* GaAl4As3Sb2 in #119, (100) slab, 4.2 Å thin film: HSE06 ionization energy 5.5 eV
* In3GaP4 in #160, selenium-on-phosphorus substitution (site 4 of 8), substitution level 1/24: LDA (remark: doubtful: it includes the strain energy of another functional's geometry) ΔE_sub 0.2 eV
* CoPt8 in #139, (110) slab, 5.8 Å thin film: r²SCAN computed band-gap energy 0.0 eV
* Fe4Co8Si3Ge in #221: PET-OMat-S (machine-learned potential) polycrystalline shear wave velocity 2.893 km/s, elastic-constant Debye temperature TD 431.4 K
* Hf2In5 in #127: r²SCAN a-axis length 10.32 angstrom, c lattice constant 3.054 angstrom, theoretical density 9.510 g/cm³, mean distance to the closest neighbouring atom 3.047 angstrom, shortest nearest-neighbor distance 3.039 angstrom; vs measured: a = 10.247, c = 3.057 Å (single crystal, single-crystal X-ray diffraction)
* ZnAl in #123, magnesium-on-zinc substitution, substitution level 1/16: r²SCAN a-axis length 2.811 angstrom, c lattice constant 3.929 angstrom, mean distance between the dopant and its 12 nearest neighbours 2.837 angstrom, ΔV/V (per-atom volumes) 1.304 %
* Cd10SSe5Te4 in #1: N12 computed energy of the lowest unoccupied state relative to the highest occupied state 0.128 eV
* W7Ag in #65: r²SCAN formation energy from the elements 0.2 eV per atom
* Zr2Sn2S7Se in #6, isolated sheet, 1 ML: vdW-DF2 (remark: doubtful) electron affinity (EA) 6.4 eV
* Ta3W2Mo in #65, (010) slab, 13.6 Å thin film: PBEsol computed band-gap energy 0.0 eV
* Pd3ZnIn2 in #123, (101) slab, 12.0 Å thin film: r2SCAN+SOC N(E) within ~0.2 eV of EF 0.358 states/eV per atom
* YScAuAg, (110)-cut slab, approximately 10 Å thick, with Mg on the outermost Ag sites: PBEsol computed band-gap energy 0.0 eV
* Ni2B (dinickel boride) in #140, chlorine-on-boron substitution, substitution level 1/8: PBEsol ΔE_sub 4.0 eV
* Mg2Cr2O7 in #12, (110) slab, 14.8 Å thin film: HSE06 net magnetization 0.2 μB/atom
* CaMn4Ge6 in #121, (100) slab, 9.5 Å thin film: PET-OMat-S (machine-learned potential) surface energy γ 1.2 J/m^2
* PrRu2P2 in I4/mmm: r²SCAN N(E) within ~0.2 eV of EF 0.536 states/eV per atom, spin polarization P close to the Fermi level 27.78 %, maximum local spin moment 1.994 μ_B
* Rb2PbZnF6 in #225, oxygen-on-fluorine substitution, substitution level 1/24: PBEsol+D3(BJ) (remark: doubtful: it includes the strain energy of another functional's geometry) ΔE_sub 3.4 eV
* Sc8Ru2ZnCu in I4/mmm: r2SCAN-L (remark: doubtful: it includes the strain energy of another functional's geometry) formation energy from the elements -0.3 eV per atom
* SrZn2 in #194: r²SCAN (remark: doubtful: it includes the strain energy of another functional's geometry) formation energy from the elements -0.2 eV per atom
* Cd5Zn3S7Se in #156, phosphorus-on-sulfur substitution (site 5 of 7), substitution level 1/21: HSE06 computed energy of the lowest unoccupied state relative to the highest occupied state 0.000 eV
* PdSn5 in #69, zinc-on-palladium substitution, substitution level 1/4: LDA (remark: doubtful: it includes the strain energy of another functional's geometry) ΔE_sub 1.3 eV
* In3Au2Sb2P3 in #8: MACE-MPA-0 (machine-learned potential) elastic-constant Debye temperature TD 180.8 K
* SrCrF4 in I4/mcm, neutral Sr interstitial, 24-atom cell, from the pure elements: HSE06 E_f 2.1 eV
* Ba3Cu6Si2Ge in #12: PBEsol+D3(BJ) (remark: doubtful: it includes the strain energy of another functional's geometry) formation energy from the elements -0.2 eV per atom